Calculated properties

formula & symmetry & theory & result & measured \\
\hline
orthorhombic copper zinc fluoride (CuZnF4) & Cmmm, orthorhombic & r2SCAN+U & field gradient Vzz (Cu) 29.2 ×10²¹ V/m²; field gradient's asymmetry (Cu) 0.19; quadrupole coupling size (Cu) 155 MHz; highest NQR line (Cu) 78.1 MHz; field gradient Vzz (Zn) -4.77 ×10²¹ V/m²; field gradient's asymmetry (Zn) 0.70 & - \\
monoclinic C17H16INO2 & P2_1, monoclinic & r2SCAN+rVV10 & nearest neighbours (H–N) 1.02 Å; nearest neighbours (C–H) 1.08 Å; nearest neighbours (C–O) 1.22 Å; nearest neighbours (C–C) 1.34 Å; nearest neighbours (C–I) 2.10 Å & - \\
triclinic Ce6S17Si4 & P-1, triclinic & r2SCAN & volume 24 Å³ per atom & volume = 23.41 Å³/atom (diffraction) \\
monoclinic cesium calcium vanadium oxide (CsCaVO4) & P2_1/m, monoclinic & r2SCAN & field gradient Vzz (Cs) -9.08 ×10²¹ V/m²; field gradient's asymmetry (Cs) 0.52; quadrupole coupling size (Cs) 0.753 MHz; highest NQR line (Cs) 0.157 MHz; field gradient Vzz (Ca) 1.52 ×10²¹ V/m²; field gradient's asymmetry (Ca) 0.65 & - \\